Simulation summary

We ran HISS on FrRb2TaO4 (francium rubidium tantalum oxide) in #121 (in the FrK2TaO4 lattice) (remark: without LO-TO splitting) and found that its ω_max(Γ) is 889 1/cm.

We ran DFT-LDA on AsSeCl in #156 (external pressure of 1 GPa) and found that its lowest zone-center optical phonon frequency (negative if imaginary) is 124.2 1/cm.

We ran r2SCAN-L on Ba2GeTe4 in #11 and found that its formation energy from the elements is -1.20 eV per atom.

When intermetallic TaTi2Co9 in #164 is calculated with optB88-vdW, the calculated bandgap energy is 0.00 eV.

When CsK2BiF6 in R3 is calculated with GGA-PBEsol, the low-frequency dielectric constant is 6.8.

We ran GGA-PBEsol on Ba2LaRuO6 (barium lanthanum ruthenium oxide) in #148 (remark: not the ground state; without LO-TO splitting) and found that its ω_max(Γ) is 730 1/cm.

When rhombohedral As2Te3 is calculated with DFT-LDA, the atomic volume is 26.5 Å³ per atom. When As2Te3 (C2/m) is measured, the volume is 28.45 Å³/atom (diffraction).

When intermetallic HfPt in #11 is calculated with r²SCAN, the atomic volume is 18.7 Å³ per atom. As measured, HfPt (Pm-3m) has a volume of 16.85 Å³/atom (diffraction).